## Hf5Ti3Cr6 (Pm)
r2SCAN results
enthalpy of formation: 0.2 eV/atom

## ordered Al0.5Ga0.5Br3 (Fm-3m)
r2SCAN results
enthalpy of formation: -0.8 eV/atom

## TlHF2 (R-3m)
SevenNet-0 (machine-learned potential) results
enthalpy of formation: -1.7 eV/atom

## calcium lead molybdenum oxide (CaPbMo2O8) (I-4)
r2SCAN results
enthalpy of formation: -2.4 eV/atom

## CaO2 (calcium peroxide) (I4/mmm)
RPA@r2SCAN results
enthalpy of formation: -2.1 eV/atom
expt.: formation enthalpy = -659.4 kJ/mol, or -2.278 eV/atom (298 K)

## magnesium hafnium bismuth oxide (Mg2HfBiO6) (R3)
AM05 results
remark: doubtful: it includes the strain energy of another functional's geometry
enthalpy of formation: -2.4 eV/atom

## IrRe3 intermetallic (Pm-3m)
r2SCAN results
enthalpy of formation: -0.1 eV/atom

## yttrium zirconium nitride (YZrN2) (P4/mmm)
AM05 results
enthalpy of formation: -2.0 eV/atom

## CdHfO3 (cadmium hafnate) (I4/mcm)
PBEsol results
enthalpy of formation: -2.5 eV/atom

## Eu6Pt2Au intermetallic (P-31m)
r2SCAN results
enthalpy of formation: -0.7 eV/atom

## Pb4Se2SnTe3 (R3m)
PBEsol results
enthalpy of formation: -0.4 eV/atom

## ZrGe2 (zirconium digermanide) (I4/mmm)
HSE06 results
remark: doubtful: it includes the strain energy of another functional's geometry
enthalpy of formation: -0.3 eV/atom

## strontium rhodium selenide (SrRh2Se6) (P-31m)
r2SCAN-L results
enthalpy of formation: -0.6 eV/atom

## Cd2PbSSe2 (Cm)
LDA results
enthalpy of formation: -0.4 eV/atom

## Ag6Au2In (Immm)
r2SCAN+rVV10 results
enthalpy of formation: -0.1 eV/atom

## TaIrCuAl5 intermetallic (P3m1)
HSE06 results
remark: doubtful: it includes the strain energy of another functional's geometry
enthalpy of formation: -0.4 eV/atom

## CN2V3W (Imm2)
RPA@r2SCAN results
enthalpy of formation: -0.7 eV/atom

## rutile-type PdF2 (P42/mnm), started as rutile
HSE06 results
remark: doubtful: it includes the strain energy of another functional's geometry
enthalpy of formation: -1.1 eV/atom
expt.: formation enthalpy = -495 kJ/mol (at 298 K, by solution calorimetry)

## TaSn2PtTe8 (P3m1)
LDA results
remark: doubtful: it includes the strain energy of another functional's geometry
enthalpy of formation: -0.1 eV/atom

## Pb2CdSnTe4 (R-3m)
r2SCAN+SOC results
enthalpy of formation: -0.4 eV/atom

## FeCo4Ga3 (P4/mmm)
SOGGA11 results
enthalpy of formation: -0.2 eV/atom

## barium calcium antimonide (Ba2CaSb2) (P-3m1)
LDA results
enthalpy of formation: -1.0 eV/atom

## ordered Ga1.75Al0.25NP (P3m1)
PET-OMat-S (machine-learned potential) results
enthalpy of formation: -0.3 eV/atom

## In2GaPAs2 (I-4m2)
LDA results
remark: doubtful: it includes the strain energy of another functional's geometry
enthalpy of formation: -0.2 eV/atom

## thallium palladium mercury chloride (Tl2PdHg2Cl8) (C2/m)
HSE06 results
remark: doubtful: it includes the strain energy of another functional's geometry
enthalpy of formation: -0.8 eV/atom

## In2Ir2MgNiZr3 (Amm2)
HSE06 results
enthalpy of formation: -0.7 eV/atom

## lanthanum oxide (La3O) (P6322)
r2SCAN results
enthalpy of formation: -1.5 eV/atom

## Ge4SnS3Te2 (R3m)
PET-MAD-S 1.6 (machine-learned potential) results
remark: doubtful: it includes the strain energy of another functional's geometry
enthalpy of formation: -0.1 eV/atom

## ordered Mg0.5Hg0.25Zn0.25Te (Pm)
HSE06 results
enthalpy of formation: -0.7 eV/atom

## hafnium tantalum phosphide (HfTa6P4) (P-6m2)
PBEsol results
enthalpy of formation: -0.8 eV/atom

## Ti2Al3Pt3 intermetallic (R-3m)
BEEF-vdW results
enthalpy of formation: -0.7 eV/atom

## Y5CuIn4 (P4/mmm)
PBEsol results
enthalpy of formation: -0.5 eV/atom